DFT results

VS<sub>2</sub> (Pa-3), +2% biaxial (001) strain at constant perpendicular cell length by revPBE -> largest local magnetic moment (spin contribution) 1.640 Bohr magnetons
TaBiBa<sub>2</sub>O<sub>6</sub> (R-3), +1% strain applied along the [1-100] axis by MACE-MPA-0 (machine-learned potential) (remark: doubtful: the cells may differ in a second way, such as a distortion that only some of them made, so their differences needn't come from the stated change) -> E(ε) − E(0) 0.216 meV atom⁻¹, uniaxial stress σ (positive in tension) 1.007 GPa
SnPbTe<sub>2</sub> (Pmma), -1% biaxial strain parallel to (001) by optB88-vdW (remark: doubtful) -> density of states within about 0.2 eV of the Fermi energy 0.066 states/eV per atom
SiGe (P2<sub>1</sub>/m), -2% biaxial strain parallel to (001) by PBEsol -> average volume per atom 20.7 Å^3/atom
CSi<sub>2</sub> (P-3m1) by PBEsol -> length of lattice vector a 3.196 angstrom, lattice parameter c 8.634 angstrom, crystallographic density D<sub>x</sub> 2.965 g/cm3, average distance from each atom to its closest neighbor 1.908 angstrom, distance from carbon to the closest atom in its first coordination shell 1.892 angstrom, longest C–neighbour distance in the first coordination sphere 1.940 angstrom
ZnNi2O4 (Fd-3m) by r²SCAN -> magnetic moment 0.29 μB/atom
C15 Fe<sub>2</sub>Zr (Fd-3m) by PBEsol -> spin polarisation near the Fermi level -14.39 %, largest local magnetic moment (spin contribution) 1.736 Bohr magnetons [experimental value: ordered moment 1.56 μB (MgCu2 type, for Fe)]
Cr2Te3 (R-3), +2.4% uniaxial strain along [0001] by LDA -> magnetic moment 0.01 μB/atom [experimental value: unstrained Cr2Te3 (P-31c): net moment 0.8 μB/atom (from magnetisation measurements)]